Task: estimate the PET-OMat-S (machine-learned potential) result for ScZn₂CuSe₄ (I-42m, No. 121).
Answer: energy of formation -0.83 eV per atom

Q: What does HSE06@PBE give for YGe₂NbO₈ (I-4, No. 82)?
A: The calculated band gap is 4.91 eV.

Task: estimate the PBEsol result for MoAlN₂ (P-3m1, No. 164) (remark: without LO-TO splitting).
Answer: top optical phonon 721 cm⁻¹

Task: estimate the LDA result for BiTeCl (bismuth telluride chloride) (P6₃mc, No. 186) (+1.5% [0001] uniaxial strain).
Answer: energy relative to the unstrained cell 0.209 meV/atom and uniaxial stress, positive in tension 0.306 GPa

Task: estimate the PBEsol result for Li2CuAlAs2 (R3m) (at 10 GPa).
Answer: density of states within about 0.2 eV of the Fermi level 0.084 states/eV per atom

Q: What does r2SCAN give for LaYAl2O6 (R32) (+1.5% biaxial strain in the (10-10) plane, other dimensions held) (remark: doubtful: the cells may differ in a second way, such as a distortion that only some of them made, so their differences needn't come from the stated change)?
A: The energy relative to the unstrained cell is 5.850 meV/atom and the mean in-plane stress, positive in tension is 6.539 GPa.

Q: What does PBE+rVV10L give for ZnGeAs₂ (zinc germanium arsenide) (R3m, No. 160)?
A: The calculated band gap is 0.00 eV.
Measurements on ZnGeAs2 (I-42d) find a band gap of 1.15 eV.

Task: estimate the rSCAN result for ordered W₀.₅Mo₀.₅N (P6₃/mmc, No. 194).
Answer: volume 10.0 Å³ per atom

Q: What does HSEsol give for ordered Hf₀.₅Ti₀.₅O₂ (P2₁, No. 4)?
A: The calculated smallest direct gap is 4.049 eV.

Q: What does SevenNet-l3i5 (machine-learned potential) give for Al₄Ni₂Ti₃ (C222, No. 21)?
A: The volume is 15.2 Å³ per atom.

Q: What does PBE give for Pb2ZrTiO6 (Amm2) (remark: doubtful: it includes the strain energy of another functional's geometry)?
A: The energy of formation is -2.34 eV per atom.

Q: What does PBE give for NbTi₄Zr₂N₇ (R-3m, No. 166) (at a pressure of 6 GPa)?
A: The change in volume is -2.123 %.

Task: estimate the PBEsol result for Pt₂CoSi₆ (P-3m1, No. 164).
Answer: density 7.746 g/cm³, mean distance to the nearest neighbour 2.361 Å, lattice constant a 3.924 Å, lattice constant c 9.927 Å and mean distance from the Pt site to its 8 nearest neighbours 2.478 Å

Task: estimate the rigid-ion Morse (force field) result for Ruddlesden-Popper ZrSr₂O₄ (I4/mmm, No. 139) (at a pressure of 8 GPa).
Answer: volume 15.0 Å³ per atom

Q: What does PBE give for TaNbW2S8 (Cmmm) (+1.5% shear strain between [001] and [100])?
A: The calculated band gap is 0.00 eV.

Q: What does PBEsol give for YSc4In2N7 (R3m) (-3% biaxial strain in the (11-20) plane) (remark: doubtful)?
A: The mean electron mass is 0.45 electron masses.